Computed values

Sb-site Sn (SnSb) (site 3 of 3) in Ga$_8$P$_3$As$_2$Sb$_3$ (space group Pm, No. 6) (1 of 6 replaced) was studied in PBE, where its lattice parameter a equals 7.140 Å, its lattice parameter b equals 8.252 Å, its unit-cell edge length c equals 7.155 Å, its average distance from the dopant site to its 4 nearest neighbors equals 2.639 Å and its lattice volume change on a per-atom basis equals -0.371 %. Within r2SCAN, Al substituting for Zn (site 2 of 2) in MgZn4O5 (space group I-4m2) (12.5% Al) is found to have a lattice parameter a of 3.228 Å, a unit-cell edge length c of 22.72 Å, an average distance from the dopant site to its 4 nearest neighbors of 1.792 Å and a lattice volume change on a per-atom basis of -0.102 %. Within r2SCAN, In-site Fe (FeIn) in Al$_3$InN$_4$ (aluminum indium nitride) (space group P$\bar{4}$3m, No. 215) (1 of 4 replaced) is found to have a lattice parameter a of 4.494 Å, an average distance from the dopant site to its 4 nearest neighbors of 1.968 Å and a lattice volume change on a per-atom basis of -1.869 %. ferroelectric LiTaO3 (space group R3c) was studied in r2SCAN, where its lattice parameter a equals 5.137 Å and its unit-cell edge length c equals 13.82 Å. When it is measured, a = 5.153, c = 13.78 Å (rhombohedral perovskite). Cd$_3$ZnSe$_2$Te$_2$ (space group Cmm2, No. 35) was studied in PBEsol, where its lattice parameter a equals 8.714 Å, its lattice parameter b equals 8.778 Å, its unit-cell edge length c equals 6.160 Å, its ρ equals 5.750 g/cm^3, its average nearest-neighbour interatomic distance equals 2.584 Å and its mean interatomic distance between selenium and its 4 nearest neighbouring atoms equals 2.614 Å. Within PBEsol, GeSi5N8 (space group Pm) is found to have a lattice parameter a of 7.698 Å, a lattice parameter b of 2.946 Å and a unit-cell edge length c of 7.733 Å. Mg-site Li (LiMg) (site 1 of 2) in MgZnO$_2$ (magnesium zinc oxide) (space group Pmmm, No. 47) (1 of 12 replaced) was studied in PBEsol, where its lattice parameter a equals 3.003 Å, its lattice parameter b equals 4.223 Å, its unit-cell edge length c equals 8.984 Å, its average distance from the dopant site to its 6 nearest neighbors equals 2.159 Å and its lattice volume change on a per-atom basis equals -0.593 %. Within PBEsol, a sheet of GeCrTe$_3$ is found to have a lattice parameter a of 6.787 Å and a geometric thickness (center to center of the outermost atoms) of 3.390 Å. SnSi$_5$ (tin silicide) (space group P3m1, No. 156) was studied in PBE, where its lattice parameter a equals 4.002 Å, its unit-cell edge length c equals 9.848 Å, its ρ equals 3.151 g/cm^3, its average nearest-neighbour interatomic distance equals 2.401 Å and its shortest distance between non-H atoms equals 2.354 Å. Within r2SCAN, ZrN (space group P63/mmc) is found to have a lattice parameter a of 3.187 Å and a unit-cell edge length c of 5.488 Å. CdGeP$_2$ chalcopyrite was studied in PBEsol, where its lattice parameter a equals 5.713 Å, its unit-cell edge length c equals 10.87 Å, its ρ equals 4.626 g/cm^3, its average nearest-neighbour interatomic distance equals 2.390 Å and its mean interatomic distance between cadmium and its 4 nearest neighbouring atoms equals 2.533 Å. When it is measured, a = 5.74 Å and the density is 4.48 g/cm³ (chalcopyrite). Within r2SCAN, intermetallic YTh$_3$ (space group Pm$\bar{3}$m, No. 221) is found to have a lattice parameter a of 5.058 Å, a ρ of 10.07 g/cm^3, an average nearest-neighbour interatomic distance of 3.577 Å and a minimum nearest-neighbour distance of 3.577 Å. Cd-site Bi (BiCd) in CdHg$_2$ZnTe$_4$ (cadmium mercury zinc telluride) (space group I$\bar{4}$, No. 82) (1 of 4 replaced) was studied in PBEsol, where its lattice parameter a equals 6.442 Å, its unit-cell edge length c equals 12.89 Å, its average distance from the dopant site to its 4 nearest neighbors equals 3.024 Å and its lattice volume change on a per-atom basis equals 2.535 %. Within PBEsol, L12 Pt$_3$Fe (space group Pm$\bar{3}$m, No. 221) (remark: not the ground state) is found to have a lattice parameter a of 3.854 Å. Experimentally, it has a = 3.858 Å (AuCu3 I type (L1_2)). Within PBEsol, geikielite (MgTiO$_3$) (space group R$\bar{3}$, No. 148) is found to have a lattice parameter a of 5.050 Å and a unit-cell edge length c of 13.85 Å. In experiments on it, a = 5.05, c = 13.93 Å (E2_2). P substituting for O (site 3 of 8) in CdZn3O4 (space group P3m1) (1 in 24) was studied in r2SCAN, where its lattice parameter a equals 3.320 Å, its unit-cell edge length c equals 21.99 Å, its average distance from the dopant site to its 4 nearest neighbors equals 2.282 Å and its lattice volume change on a per-atom basis equals 2.416 %. Sb substituting for Ge (site 4 of 10) in Ge5Si3 (space group P3m1) (3.33% Sb) was studied in r2SCAN, where its lattice parameter a equals 3.953 Å, its unit-cell edge length c equals 25.91 Å, its average distance from the dopant site to its 4 nearest neighbors equals 2.608 Å and its lattice volume change on a per-atom basis equals 1.076 %. Within PBE, intermetallic WMoCuAl$_5$ (space group P4/mmm, No. 123) is found to have a lattice parameter a of 3.778 Å and a unit-cell edge length c of 8.290 Å. Within PBEsol, CaNi$_2$P$_2$ (calcium nickel phosphide) (space group I4/mmm, No. 139) is found to have a lattice parameter a of 3.865 Å, a unit-cell edge length c of 9.258 Å, a ρ of 5.269 g/cm^3, an average nearest-neighbour interatomic distance of 2.399 Å and a minimum nearest-neighbour distance of 2.257 Å. Experiment gives it a = 3.916, c = 9.363 Å. Ca substituting for Sc (site 1 of 2) in LuSc3N4 (space group R-3m) (1 in 12) was studied in PBEsol, where its lattice parameter a equals 3.223 Å, its unit-cell edge length c equals 31.53 Å, its average distance from the dopant site to its 6 nearest neighbors equals 2.357 Å and its lattice volume change on a per-atom basis equals 1.621 %. Within PBE, intermetallic Fe$_5$Co (space group P$\bar{3}$m1, No. 164) (biaxially strained by -0.8% in the (0001) plane ({111} in cubic notation)) is found to have a lattice parameter a of 2.466 Å and a unit-cell edge length c of 12.31 Å. Within PBE, Br substituting for Te (site 4 of 6) in a sheet of Bi3SbTe6 (1 in 12) is found to have a lattice parameter a of 4.382 Å, a lattice parameter b of 7.751 Å, a geometric thickness (center to center of the outermost atoms) of 7.493 Å, an average distance from the dopant site to its 6 nearest neighbors of 3.299 Å and a ΔA$_{atom}$/A$_{atom}$ of 1.766 %. Pt2Ni6GeSi3 (space group Pm) was studied in PBEsol, where its lattice parameter a equals 5.307 Å, its lattice parameter b equals 3.738 Å and its unit-cell edge length c equals 7.195 Å. Within PBEsol, Ag$_5$PS$_4$Cl$_2$ (space group Amm2, No. 38) is found to have a lattice parameter a of 7.307 Å, a lattice parameter b of 11.10 Å, a unit-cell edge length c of 6.069 Å, a ρ of 5.190 g/cm^3, an average nearest-neighbour interatomic distance of 2.321 Å and a mean interatomic distance between chlorine and its 5 nearest neighbouring atoms of 2.745 Å. In the lab, Ag5PS4Cl2 (Amm2) shows a = 7.44, b = 11.17, c = 6.3 Å (single crystal, 296 K, single-crystal X-ray diffraction, on the paper's own axes).